How well do first-principles methods describe YbO (Fm-3m)?

Bulk modulus: calculated: r2SCAN+rVV10 139 GPa; r2SCAN 132 GPa | measured: 130 GPa (give or take 10, by x-ray diffraction under pressure)
Volume: calculated: PBE+D3(BJ)-ATM 13.61 Å³/atom; HSE06 14.49 Å³/atom; PBE+SOC 13.86 Å³/atom; r2SCAN+D3(BJ)-ATM 13.45 Å³/atom; r2SCAN+rVV10 13.37 Å³/atom; r2SCAN 13.57 Å³/atom; revTPSS 12.92 Å³/atom; PET-OMat-S (machine-learned potential) 13 Å³/atom; SevenNet-0 (machine-learned potential) 13.36 Å³/atom; LDA 12.68 Å³/atom; MACE-MPA-0 (machine-learned potential) 12.93 Å³/atom; PBE 13.98 Å³/atom | measured: 14.35 Å³/atom (diffraction)